Calculated properties

Crystal, Symmetry, Case, Theory, Remark, Atomic volume [Å³ per atom], lab value
AlInZnTe₄, I4̄, -, hybrid DFT (HSE06), -, 33, -
SnHgNa₂Cl₆, R3, -, DFT (PBEsol), -, 26, -
GaZn₂Au₆Hf₃, Immm, -, hybrid DFT (HSE06), -, 18, -
Zr₂S, P6₃/mmc, -0.75% uniaxial deformation along [0001], PET-OMAD-S (machine-learned potential), -, 20, -
SrBa₄O₅, I4/m, -, DFT (r2SCAN), -, 20, -
PbNa₂GeTe₄, I4̄2m, -, DFT (LDA), -, 29, -
9R-RuBaO₃, R3̄m, -3.6% uniaxial deformation along [112̄0], r²SCAN+SOC, -, 14, unstrained RuBaO3 (R-3m): volume = 13.78 Å³/atom (diffraction)
AgCsI₂, P4/nmm, -, MS0, -, 44, -
InLuOS, Cmme, -, DFT (PBEsol), -, 19, -
IrBaGe₂, R3̄m, -, MACE-MPA-0 (machine-learned potential), -, 24, -
AlB₃P₄, Cm, +0.8% equibiaxial strain in (010), CHGNet 0.3.0 (machine-learned potential), -, 14, -
L12 FePt3, Pm-3m, -1.6% biaxial strain in the (001) plane, PET-OMat-S (machine-learned potential), not the ground state, 15, unstrained FePt3 (Pm-3m): volume = 14.42 Å³/atom (diffraction)
BeCN₂, I4̄m2, external pressure of 10 GPa, DFT (PBEsol), -, 9, -
BaTeSeS, Pmm2, -, HSE12s, -, 30, -
4H-SnS₂, P6₃mc, external pressure of 2 GPa, PET-OMAD-S+D3(BJ) (machine-learned potential), -, 20, -
KLiHgF6, P312, -, hybrid DFT (HSE06), -, 17, -